Computed values

With DFT-PBEsol, we obtain for an aluminum substitutional on silicon (Al_Si) (site 2 of 2) in SnGeSi2O8 (P1) (sublattice concentration 1/4) a substitution energy of 2.70 eV.
Calculations on the (1 1 0) facet of ZrTiSi4 (F222) (4.3 Å thick film) with DFT-PBE yield a surface energy of 1.74 J/m².
Calculations on NbAs2 (I4/mmm) with DFT-PBEsol yield a volume of 16.3 Å³ per atom. Experiment gives NbAs2 (C2/m) a volume of 18.01 Å³/atom (295 K, diffraction).
Calculations on Mg6SnZnO8 (C2/m) with DFT-PBE yield a bulk modulus of 138 GPa.
With WC, we obtain for the (0 1 0) facet of Ba2LaNbO6 (C2/m) (9.1 Å thick film) an electron affinity of 2.52 eV.
Calculations on the (1 0 0) facet of BPS4 (I-4) (7.9 Å thick film) with PBE0@PBE yield a calculated smallest direct gap of 3.858 eV. In the lab, bulk BPS4 (alloy, Ibam) shows a band gap of 3.3 eV (UV-vis-NIR spectroscopy).
With DFT-PBEsol, we obtain for the (001) surface of Pd (Fm-3m) (3.9 Å film) a mean distance to the nearest neighbour of 2.696 Å, a distance between the film's outermost nuclei of 1.873 Å and a shortest distance between two atoms of 2.696 Å.
Calculations on a lanthanum substitutional on barium (La_Ba) in Ba2ZrPbO6 (Fm-3m) (sublattice concentration 1/8) with DFT-PBEsol (remark: doubtful: the moment doesn't fit the electron count, so bands are partly filled on this k-mesh) yield a net spin moment of the cell of 0.591 μB and a largest spin moment on one atom of 0.047 μB.
With rev-vdW-DF2, we obtain for GeSb2Se4 (R3m) a lattice constant a of 4.022 Å and a lattice constant c of 38.97 Å.
Calculations on MnFeSeTe (Pmm2) with PBE+D3(BJ) yield a net magnetic moment of 0.93 μB per atom.
With PBE+U, we obtain for a niobium substitutional on molybdenum (Nb_Mo) in MnMoO4 (P2/c) (sublattice concentration 1/4) (remark: not the ground state) a largest spin moment on one atom of 3.600 μB.
Calculations on a (001) film of Cu2S (about 8 Å thick, with Li for the outermost Cu) with DFT-r2SCAN yield an electron affinity of 2.39 eV.